Crystal & Symmetry & System & Method & Remark & Result & measured \\
\hline
BaCaCu$_2$AsP & C2/m, no. 12 & - & r2SCAN meta-GGA & - & theoretical density 5.285 g cm⁻³; mean nearest-neighbour distance 2.642 Å; lattice constant a 18.58 Å; lattice parameter b 4.168 Å; unit-cell parameter c 7.228 Å; ∠(a, c) of the conventional cell 112.9 deg & - \\
CaAg$_2$S$_2$ & I4$_1$/amd, no. 141 & - & PET-OMAD-S (machine-learned potential) & - & VRH shear modulus G 18.27 GPa; Young's modulus (Voigt–Reuss–Hill average) 48.78 GPa; elastic stiffness coefficient c$_{11}$ 75.08 GPa; elastic stiffness coefficient c$_{12}$ 19.28 GPa; elastic stiffness coefficient c$_{13}$ 37.36 GPa; elastic stiffness coefficient c$_{33}$ 132.7 GPa & - \\
AgCd$_2$AlS$_4$ & I-42m, no. 121 & - & HSE06 hybrid DFT & - & calculated direct gap E$_g$,dir 2.515 eV & - \\
FrOsF6 & R-3m & - & DFT (PBEsol) & - & volume 20 Å3/atom & - \\
ZnHg4SSeTe3 & Cm & - & PET-MAD-S 1.6+D3(BJ) (machine-learned potential) & - & formation energy from the elements -0.3 eV atom⁻¹ & - \\
MnZrF6 & R-3 & - & DFT (PBEsol) & - & net magnetization 0.6 Bohr magnetons per atom & - \\
Rb$_2$TlI$_3$ & Immm, no. 71 & +1.5% biaxial strain parallel to (001), zero out-of-plane strain & r2SCAN meta-GGA & - & calculated energy band gap 3.8 eV & - \\
B3P2Sb & Imm2 & - & OFR2 & - & volume 14 Å3/atom & - \\
Nb2RuAg & P4/mmm & - & HSE06 hybrid DFT & - & volume 16 Å3/atom & - \\
WRuNi$_2$ & I-4m2, no. 119 & - & DFT (PBEsol) & - & elastic Debye temperature θ$_D$ 427.2 K & - \\
RbIn2ClBr2 & I4/mmm & - & r2SCAN meta-GGA & - & lattice constant a 4.680 Å; unit-cell parameter c 19.97 Å; theoretical density 3.876 g cm⁻³; mean nearest-neighbour distance 3.266 Å; average nearest-neighbor distance around Cl (CN = 6) 3.298 Å & - \\
LiScC & F-43m, no. 216 & uniaxial strain ∥ [111]: -1% & r2SCAN meta-GGA & - & calculated direct gap E$_g$,dir 1.228 eV & - \\
ZrNb$_2$N$_3$ & P4/nmm, no. 129 & - & mBEEF & - & volume 11 Å3/atom & - \\
CdSnZn2Te4 & I-4 & -1.5% uniaxial strain along [001] & r2SCAN meta-GGA & - & volume 34 Å3/atom & - \\
GaInAsSb & P3m1, no. 156 & biaxially strained by +0.75% in the (11-20) plane & DFT-LDA & - & calculated energy band gap 0.0 eV & - \\
BiSbSeTe$_2$ & P2/m, no. 10 & uniaxial strain ∥ [010]: +1.5% & DFT-LDA & without LO-TO splitting & top zone-centre optical mode 166 cm-1 & - \\
Na$_2$LaScSeS$_3$ & Pm, no. 6 & biaxially strained by +1% in the (010) plane & DFT (PBEsol) & - & strain energy 1.279 meV atom⁻¹; avg. in-plane stress (+ = tension) 0.878 GPa & - \\
GeSiC2 & P-4m2 & +2.4% biaxial strain in the (001) plane & HSE06 hybrid DFT & - & calculated energy band gap 2.6 eV & - \\
CsAlSi & P-6m2, no. 187 & - & DFT (PBEsol) & without LO-TO splitting & top zone-centre optical mode 430 cm-1 & - \\
Na$_2$PbSnCl$_6$ & R3, no. 146 & - & r2SCAN meta-GGA & - & formation energy from the elements -1.6 eV atom⁻¹ & - \\
CsRbAsBr$_5$ & Imm2, no. 44 & - & r2SCAN+D3(BJ) & - & formation energy from the elements -1.5 eV atom⁻¹ & - \\
Ta$_2$Si (ditantalum silicide) & I4/mcm, no. 140 & biaxially strained by -1.2% in the (110) plane & optB86b-vdW & - & N(E) within ~0.2 eV of E$_F$ 0.550 states/eV per atom & - \\
SrPtO$_3$ & Imma, no. 74 & biaxially strained by +1% in the (100) plane & MACE-MPA-0 (machine-learned potential) & without LO-TO splitting & top zone-centre optical mode 510 cm-1 & - \\
La2Pd2GeAs & P-6m2 & - & r2SCAN meta-GGA & - & lattice constant a 4.369 Å; unit-cell parameter c 8.289 Å; theoretical density 7.735 g cm⁻³; mean nearest-neighbour distance 2.766 Å; shortest La–neighbor distance in the first coordination shell 3.254 Å; d$_{max}$ from La to its first coordination shell 3.275 Å & - \\
Rb$_2$NaInF$_6$ & I4/m, no. 87 & +3.6% biaxial strain parallel to (110), zero out-of-plane strain & HISS+SOC & - & calculated direct gap E$_g$,dir 8.623 eV & - \\
Ba$_2$AlAsO$_6$ & Fm-3m, no. 225 & - & DFT (PBEsol) & - & Poisson's ratio (Hill) 0.237; polycrystalline longitudinal sound velocity 6.760 km s⁻¹; v$_t$ (polycrystal) 3.966 km s⁻¹; elastic Debye temperature θ$_D$ 576.9 K & - \\
HfZr$_4$MoN$_6$ & P3m1, no. 156 & - & PET-MAD-S 1.6 (machine-learned potential) & - & lowest zone-centre optic mode frequency (negative when imaginary) 71.49 cm-1 & - \\
ordered Mg$_{0.5}$Zn$_{0.5}$O & R3m, no. 160 & biaxially strained by -2% in the (0001) plane & DFT-LDA & - & volume 11 Å3/atom & - \\
HfZr$_5$C$_3$N$_3$ & P3m1, no. 156 & - & r2SCAN meta-GGA & - & formation energy from the elements -1.4 eV atom⁻¹ & - \\
AlSe (aluminum monoselenide) & Pnnm, no. 58 & - & r2SCAN meta-GGA & - & theoretical density 3.298 g cm⁻³; mean nearest-neighbour distance 2.432 Å; lattice constant a 5.907 Å; lattice parameter b 9.450 Å; unit-cell parameter c 3.823 Å; average distance from the Al site to its 4 nearest neighbors 2.475 Å & - \\
CsPbBr$_3$ (cesium lead tribromide) & R-3c, no. 167 & - & PBEsol+D3(BJ) & - & volume 38 Å3/atom & CsPbBr3 (Pnma): volume = 39.66 Å³/atom (293 K, diffraction) \\
Zr3VC2N2 & P-6m2 & - & HSE06 hybrid DFT & - & N(E) within ~0.2 eV of E$_F$ 0.329 states/eV per atom & - \\